Computed values

PBEsol predicts that CuGe4Se3Te2 (R3m) has a calculated band gap of 0.00 eV.
PET-MAD-S 1.6 (machine-learned potential) predicts that CsHgBr₃ (Pm3̄m, No. 221) (-1% uniaxial strain along [111]) has an energy relative to the unstrained cell of 0.336 meV/atom and a uniaxial stress, positive in tension of -0.299 GPa.
MACE-MPA-0 (machine-learned potential) predicts that Ga₂Al₃P₃As₂ (R3m, No. 160) (+2.25% uniaxial strain along [0001], other dimensions held) has an energy relative to the unstrained cell of 5.229 meV/atom and a uniaxial stress, positive in tension of 3.364 GPa.
PET-OMat-S (machine-learned potential) gives LaPd2Si (R-3m) (remark: without LO-TO splitting) a highest zone-center phonon frequency of 276 cm-1.
PBE predicts that WRuO4 (P-6m2) has a calculated band gap of 0.00 eV.
PBEsol gives Sc₂InAlO₆ (R3, No. 146) a lattice constant a of 5.236 Å, a lattice constant c of 13.98 Å, a density of 4.918 g/cm³ and a mean distance to the nearest neighbour of 1.979 Å.
MACE-MPA-0 (machine-learned potential) predicts that ScLuS3 (R-3c) has an elastic constant C11 of -325.3 GPa, an elastic constant C12 of 524.6 GPa, an elastic constant C13 of 39.37 GPa, an elastic constant C33 of 62.51 GPa and an elastic constant C44 of -9.26 GPa.
r2SCAN gives hexagonal VSi₂ (-1.5% uniaxial strain along [11-20]) a density of states within about 0.2 eV of the Fermi level of 0.554 states/eV per atom.
PBEsol predicts that anatase-type ZrO₂ has a formation energy of -3.52 eV/atom. Experimentally, ZrO2 (phase not stated) has a formation enthalpy of -258.2 kcal/mol, or -3.732 eV/atom (298 K).
LDA predicts that Cs₃ScI₆ (Fm3̄m, No. 225) (remark: doubtful: it includes the strain energy of another functional's geometry) has a formation energy of -1.66 eV/atom.
PBEsol predicts that Ce₂CuS₄ (I4/mmm, No. 139) has a volume of 20.1 Å³/atom.
LAK gives GeSn₅ (P3m1, No. 156) (-1.5% uniaxial strain along [0001]) a density of states within about 0.2 eV of the Fermi level of 0.044 states/eV per atom.
PBEsol predicts that InAlPSb (Pmm2, No. 25) (+2.25% uniaxial strain along [100], other dimensions held) has an energy relative to the unstrained cell of 4.380 meV/atom and a uniaxial stress, positive in tension of 2.287 GPa.
PBEsol gives KSnI2Br (Amm2) (at 3 GPa) a volume of 38.5 Å³/atom.
PBE gives K₂NaAlF₆ (Fm3̄m, No. 225) (+1.5% biaxial strain in the (111) plane, other dimensions held) (remark: without LO-TO splitting) a highest zone-center phonon frequency of 537 cm-1. When unstrained K2NaAlF6 (Fm-3m) is measured, the highest zone-centre phonon is 590 cm⁻¹ (infrared band).
PBEsol predicts that Li₂MgTl (Fm3̄m, No. 225) has a volume of 18.5 Å³/atom. In experiments on it, the volume is 19.68 Å³/atom (diffraction).
PET-OMAD-S+D3(BJ) (machine-learned potential) gives HfGeSiN₄ (Cm, No. 8) (-2.4% biaxial strain in the (001) plane) a volume of 10.2 Å³/atom.
PBEsol gives thortveitite-type In₂Ge₂O₇ (C2/m, No. 12) (+2% uniaxial strain along [010]) a mean electron effective mass of 0.23 m_e.
MACE-MPA-0 (machine-learned potential) gives an isolated sheet of WSSe a mean in-plane Young's modulus of the sheet of 122.6 N/m.
r2SCAN gives C15 Mg₂La (Fd3̄m, No. 227) a density of states within about 0.2 eV of the Fermi level of 0.784 states/eV per atom.
PBE gives WVSi₂ (Pmm2, No. 25) (+1.2% biaxial strain in the (010) plane) a volume of 14.3 Å³/atom.
PBEsol predicts that Cs2PbSnCl6 (P4/m) has a calculated smallest direct gap of 1.281 eV.
MACE-MPA-0 (machine-learned potential) predicts that Sr₂TiHfO₆ (Amm2, No. 38) has a lowest optical phonon at the zone centre (negative if imaginary) of 69.55 cm⁻¹.
AM05 predicts that RuPdGe (P4/nmm, No. 129) (-1.5% biaxial strain in the (001) plane) has a calculated band gap of 0.00 eV.
SevenNet-l3i5 (machine-learned potential) gives YbMn2Sb2 (P-3m1) (-2% biaxial strain in the (0001) plane) a volume of 25.4 Å³/atom. When unstrained YbMn2Sb2 (P-3m1) is measured, the volume is 26.35 Å³/atom (diffraction).
PET-OMat-S+D3(BJ) (machine-learned potential) predicts that Al2NP (R3m) (-2.25% uniaxial strain along [0001]) has a lowest optical phonon at the zone centre (negative if imaginary) of 144.6 cm⁻¹.
PBE gives Hf₂Ti₇ (Amm2, No. 38) (+1% uniaxial strain along [100]) a density of states within about 0.2 eV of the Fermi level of 0.951 states/eV per atom, an energy relative to the unstrained cell of 1.272 meV/atom and a uniaxial stress, positive in tension of 2.035 GPa.
MACE-MPA-0 (machine-learned potential) predicts that CrMnO₄ (P2₁/m, No. 11) (-1.6% uniaxial strain along [001]) has a volume of 10.6 Å³/atom. As measured, unstrained CrMnO4 (Cmcm) has a volume of 12.84 Å³/atom (298 K, diffraction).
r2SCAN predicts that L12 TiPd₃ (Pm3̄m, No. 221) has a mean Fermi velocity of 2.648 10⁵ m/s.
MACE-MPA-0 (machine-learned potential) predicts that ScGaO₃ (C2/m, No. 12) has a lowest optical phonon at the zone centre (negative if imaginary) of 54.48 cm⁻¹.
PBEsol gives VCo₂NiSi₂ (P2₁/m, No. 11) a volume of 11.2 Å³/atom.
r2SCAN gives La2ScAlO6 (P4/mmm) (at 8 GPa) a change in volume of -3.847 %.